single Rh adatom on bare wurtzite ZnO(10-10) by transition-state theory on r²SCAN+rVV10 (remark: this method missed its lab check on barriers) → single-path hopping rate in the second most favorable direction at 25 °C 0.0016 s⁻¹, single-path hopping rate in the second most favorable direction at 100 °C 1.8 s⁻¹, single-path hopping rate in the second most favorable direction at 250 °C 5300 s⁻¹, single-path hopping rate in the second most favorable direction at 400 °C 440000 s⁻¹
reaction SiH2(OH)-Si(OH)3 + F⁻ (Si-Si cleavage, aqueous, Si cluster model), explicit solvation by 3 further H2O, 1 mol dm⁻³ etchant, by an associative mechanism by r²SCAN-D4/SMD//B3LYP-D4 (remark: this method missed its lab check) → Gibbs free energy of association of the separated reactants into the reactant complex at 25 °C -6.4 kJ/mol, Gibbs free energy of the first intermediate (adduct) relative to the separated reactants at 25 °C 12.9 kJ/mol, G(TS2) − G(separated reactants) for the Si–Si bond-breaking step at 25 °C 75.3 kJ/mol, Gibbs energy of the 2nd intermediate with respect to the infinitely separated reactants at 25 °C (bond ruptured, new group attached to the centre) 66.5 kJ/mol, Gibbs energy ΔG of transition state 3 (involving 2 hydrogen transfers) at 25 °C referenced to the reactants at infinite separation 54.5 kJ/mol, Gibbs free energy of the product complex relative to the separated reactants at 25 °C -115.3 kJ/mol
orthorhombic HfO2 (Pca21, No. 29) with 12.5% of its cations replaced by Y, one (001) cation plane being filled before the adjacent one is started, and 3.12% of its O sites left vacant to balance the charge, Hf28Y4O62 cell at its equilibrium lattice parameters by HSE (remark: not checked against measurements; a more distorted form of the stress-free polar phase is lower) → B_H 209 GPa, arithmetic mean of the Voigt and Reuss shear moduli 103 GPa
SiO(ads) → O(ads) + Si(ads) on Mo(110) with 10.7 O atoms per nm² preadsorbed, surface cell area 1.12 nm² by RPBE//rev-vdW-DF2 (remark: not checked against measurements; the layer has a lower arrangement that the search missed) → ΔE_rxn (species adsorbed separately) -0.38 eV
gaseous Sb(CF3)3, name: tris(trifluoromethyl)antimony by ωB97M-V without VV10//ωB97X-D3(BJ) → dipole moment 2.47 D
scandium iridium boride (ScIr3B) (Pm-3m, no. 221) by r²SCAN → a 4.117 Å; vs experiment: a = 3.999 Å (diffraction)
In-Ga-Zn oxide (amorphous, 1:1:4 metal atomic ratio), O atom (bonded to 4 Zn; 2.64 Å from the defect) at interstitial H (charge -1; as H on metal; nearest metals Zn at 1.7 Å, Zn at 1.8 Å, Zn at 2.4 Å, Zn at 2.6 Å and Zn at 2.6 Å) by r²SCAN (remark: not checked against measurements; a learned potential made the glass; usually not the lowest form at this charge; without the cell's charged background, about 0.2 eV higher per unit of positive charge; with the core hole its sign may differ) → initial-state chemical shift of the O 1s binding energy from its mean in the defect-free film -0.39 eV, O 1s binding energy shift without final-state effects, relative to the same atom in the absence of the defect -0.63 eV
gas-phase dissociative electron attachment e⁻ + GeHMeCl2 → GeHCl2⁻ + CH3 by CCSD(T)//ωB97X-D3(BJ) (remark: not checked against measurements) → thermochemical threshold E_th(0 K) 0.41 eV
a free-standing (101) film of 4 cation layers cut from anatase (I41/amd) TiO2, 2×1 cell, with 5 H2O taken up on each face per 39 Å² cell by r²SCAN+rVV10 (remark: not checked against measurements) → CN_eff (cation layer 1 from the surface, two-face average) 5.7, CN_eff (cation layer 2 from the surface, two-face average) 6.0
gas-phase dissociative electron attachment e⁻ + SiH2(NsBu2) → SiH2⁻ + NsBu2 by ωB97M-V//ωB97X-D3(BJ) (remark: not checked against measurements) → thermochemical threshold E_th(0 K) 1.79 eV
PH* + * → H* + P* on Al/Ni-terminated NiAl(110), with * a surface site by RPBE//rev-vdW-DF2 (remark: not checked against measurements) → ΔE_rxn (species adsorbed separately) -0.14 eV
AlMe3 adsorbed on AlN(0001), with three F for every four top Al atoms, coverage 1.00 per nm², intact by RPBE-D3//r²SCAN+rVV10 (remark: not checked against measurements; the slab has an unscreened polarization field; counts from the monomer, though the vapour can be largely dimers; a bond of the surface opens) → ΔE_ads (negative means binding) -2.95 eV
freestanding polar orthorhombic (Pmn2_1) HfO2 (110) slab with 5 cation layers, indices w.r.t. 3.4×5.1×3.8 Å cell, O swapped for 2 F on both sides, 2× per side per 47 Å² by one-shot HSE06 on r²SCAN+rVV10 orbitals and geometries (remark: not checked against measurements) → γ_surf (mean of both faces, relative to the crystal and free HF and H2O at 0 K) -0.23 J/m2, energy with respect to the bulk monoclinic (P21/c) phase and isolated HF and H2O molecules at 0 K 69.8 meV per cation, parent-crystal ΔE vs. bulk monoclinic (P21/c) 136.2 meV per cation, surface reaction energy for HF on the bare film, per O swapped for 2 F with H2O eliminated (negative if downhill) -2.211 eV, ΔIP vs. bare film (bulk VBM reference, mean of both surfaces) 1.47 eV
Mg-Ag-In compound MgAg2In (Fm-3m, no. 225) by LAK (remark: not checked against measurements; the lattice has imaginary phonons at 295 K in one or more functionals) → combined area of the spin-up and spin-down Fermi surfaces 24.9 Å⁻², mean Fermi velocity v_F 14.8 ×10⁵ m/s, Fermi-level DOS per atom 0.198 states/(eV atom)
bare Si(100)-p(2×2) surface with asymmetric dimers, recoil ejection of Si from the surface, kick 25° from the outward normal at a random open azimuth to the Si atom, which has 3 Si-Si bonds to the surface and is outermost, 1.18 nm² cell at 0 K, one trajectory after a recoil of 9.555 eV by r²SCAN molecular dynamics → force on silicon directed back towards the surface at 79.77 fs 0.94 eV/Å, force on silicon directed back towards the surface at 104.48 fs 0.43 eV/Å
isolated neutral V–Br atom pair, lowest state found, E(AB) − E(A) − E(B) by scalar-relativistic MP2 (remark: not checked against measurements; less sure, as one determinant describes the pair poorly) → V(r = 1.6 Å) 5.791 eV, V(r = 2 Å) -2.458 eV